DFT results

DFT-LDA gives orthorhombic TaW2Mo (space group Pmmm) an E_form of -0.11 eV/atom.
DFT (PBEsol) gives CdO (space group F-43m) (+2% biaxial strain in the (110) plane, other dimensions held) (remark: without LO-TO splitting) a highest phonon wavenumber at q = 0 (without LO–TO splitting) of 313 1/cm. In experiments on unstrained CdO (rocksalt, Fm-3m), the highest zone-centre phonon is 262 cm⁻¹ (infrared measurements).
vdW-DF predicts that BaPdNiAs2 (space group I-4m2) (-1% biaxial strain in the (110) plane) has a volume per atom of 22.8 A^3/atom.
PET-OMAD-S (machine-learned potential) gives tetragonal SnWO5 (space group I4mm) a volume per atom of 18.6 A^3/atom.
LDA (VWN) predicts that rhombohedral KYF4 (space group R-3m) ([0001]–[1-100] shear strain: +1.5%) has a calculated minimum direct energy gap of 6.801 eV.
PW91 gives orthorhombic In2GaAlSbAs3 (space group Pmm2) a volume per atom of 28.0 A^3/atom.
EAM (force field) predicts that hexagonal TiAl (space group P-6m2) (under biaxial strain of -1% in the (0001) plane) has a strain energy of 1.727 meV/atom and a ⟨σ∥⟩ (tension positive) of -1.641 GPa.
r²SCAN+D3(BJ) predicts that Bi2O3 (space group Fd-3m) (-0.5% biaxial strain in the (111) plane) has a calculated minimum direct energy gap of 2.986 eV. Experiment gives unstrained Bi2O3 (β, tetragonal, P-421c) a band gap of 2.58 eV.